Compound; Space group; Case; Functional; Remark; Result; observed
ZrTiSeS3O2; -; sheet, +4% biaxial strain in its plane; HSE06 hybrid DFT; doubtful; EA 4.32 eV; -
InS; C2/m; +3% biaxial strain in the (010) plane; CHGNet 0.3.0+D3(BJ) (machine-learned potential); "doubtful: it relaxed to a cell whose proportions differ from the given one's by over 8%; without LO-TO splitting"; ω_max(Γ) 167 cm⁻¹; unstrained InS (Pnnm): highest zone-centre phonon 317.6 cm⁻¹ (single crystal, 300 K, Raman scattering)
WMo2NbSe8; P-6m2; -; DFT (PBEsol); doubtful: it includes the strain energy of another functional's geometry; formation energy per atom -0.71 eV atom⁻¹; -
BiTiO3; Pm-3m; at a pressure of 8 GPa; DFT (PBE); -; volume per atom 12.1 Å³ per atom; -
ScNbFe4; P-6m2; -; PET-OMat-S (machine-learned potential); -; bulk modulus B_0 117 GPa; -
PtNi5; Cmmm; ferromagnetic; DFT (PBE); -; volume per atom 11.8 Å³ per atom; -
Ti3Pb3S2O2; C2; -; DFT (PBE); -; formation energy per atom -0.98 eV atom⁻¹; -
TiCrN2; P-6m2; -; DFT-LDA; -; theoretical band gap E_g 0.00 eV; -
Ta2W3N5; Cm; +3% biaxial strain in the (010) plane, other dimensions held; r2SCAN meta-GGA; -; "mean nearest-neighbor separation 2.238 Å; distance from tantalum to the closest atom in its first coordination shell 2.236 Å; longest Ta bond length in the first coordination shell 2.289 Å"; -
Ru6MoSi6; P6/mmm; -; DFT (PBE); -; "D_calc 7.787 g cm⁻³; mean nearest-neighbor separation 2.427 Å; lattice parameter a 5.355 Å; cell length c 7.477 Å; mean distance d_avg of the 10 nearest atoms from the Ru site 2.594 Å"; -
PbBe3O4; P-62c; fixed BaBe3O4 cell; PBE0@PBE; -; theoretical band gap E_g 5.22 eV; -
Cd5Sn; R32; +2% biaxial strain in the (0001) plane, other dimensions held; LAK; -; DOS near E_F (about ±0.2 eV) 0.385 states/eV per atom; -
AlVGe2; R3m; -; DFT-LDA; -; theoretical band gap E_g 0.00 eV; -
2H-tin disulfide; -; -; PBE+D3(BJ); without LO-TO splitting; ω_max(Γ) 334 cm⁻¹; highest zone-centre phonon 339 cm⁻¹ (single crystal, room-temperature far-infrared reflectivity)
CrAsS4; -; sheet, +2.25% biaxial strain in its plane; SCAN; not the ground state; total magnetic moment per atom 0.50 μ_B/atom; -
TiMoS4; P-6m2; fixed ZrMoS4 cell; vdW-DF2; doubtful; DOS near E_F (about ±0.2 eV) 0.233 states/eV per atom; -
YScInN3; I4mm; -3% biaxial strain parallel to (100); DFT (PBE); -; "cell length c 13.74 Å; D_calc 6.357 g cm⁻³; mean nearest-neighbor separation 2.233 Å; distance from indium to the closest atom in its first coordination shell 2.236 Å; longest In bond length in the first coordination shell 2.430 Å; out-of-plane strain normal to (100) 1.835 %"; -
ZrSi3O8; Cmmm; -; r2SCAN+rVV10; -; volume per atom 9.0 Å³ per atom; -
Sr2SnNbO6; P4/mmm; -; r2SCAN meta-GGA; -; volume per atom 13.4 Å³ per atom; -
ScCu2AlO4; C2/m; -; DFT (PBEsol); -; conduction-band effective mass 0.66 m0; -
ferroelectric orthorhombic zirconia; -; under uniaxial strain of -0.8% in the [001] direction; MACE-MPA-0 (machine-learned potential); -; volume per atom 11.8 Å³ per atom; unstrained ZrO2 (Pca21): volume 11.28 Å³/atom (diffraction)
TiGeSi; Fdd2; -; DFT (PBEsol); -; "lattice parameter a 4.876 Å; b-axis lattice constant 8.616 Å; cell length c 8.356 Å; D_calc 5.622 g cm⁻³; mean nearest-neighbor separation 2.568 Å; distance from silicon to the closest atom in its first coordination shell 2.568 Å"; -
RhPtCu6; P-6m2; +2% biaxial strain parallel to (10-10); DFT (PBEsol); -; DOS near E_F (about ±0.2 eV) 0.576 states/eV per atom; -
PtNi3; Pm-3m; on the lattice of MnNi3; r2SCAN meta-GGA; -; total magnetic moment per atom 0.68 μ_B/atom; "unstrained PtNi3 (Cu3Au type (L1_2), ordered, Pm-3m): saturation moment per atom 0.38 μB (annealed, ordered; extrapolated to 0 K)"
PtCoOSe; R3m; uniaxially strained by +3% along [11-20], zero transverse strain; DFT (PBE); -; "mean Fermi speed 3.055 10⁵ m/s; E_strain 6.035 meV per atom; uniaxial tensile stress (negative in compression) 4.590 GPa"; -
TaMnCoAl; F-43m; under uniaxial strain of +0.75% in the [110] direction; r2SCAN meta-GGA; doubtful: it includes the strain energy of another functional's geometry; E_strain 2.407 meV per atom; -
ScInO3; R-3; -; DFT (PBE); -; theoretical lowest direct bandgap 3.732 eV; -
Zn3InGaO6; R3m; at a pressure of 12 GPa; DFT (PBEsol); -; conduction-band effective mass 0.20 m0; Zn3InGaO6 (R-3m) at ambient pressure: electron mass 0.2 m_e (Seebeck coefficient against carrier density)
Ca3MgO4; P4/mmm; -; LDA (VWN); -; theoretical lowest direct bandgap 3.674 eV; -
SnIn2Se4; -; free-standing 2D crystal; LDA (VWN); -; theoretical band gap E_g 0.00 eV; -
CdZn3Se3Te; Cm; under uniaxial strain of -1.2% in the [010] direction; HSE06@PBE; -; theoretical lowest direct bandgap 1.144 eV; -
double perovskite Ba2LiOsO6; -; -; PW91; -; DOS near E_F (about ±0.2 eV) 0.518 states/eV per atom; -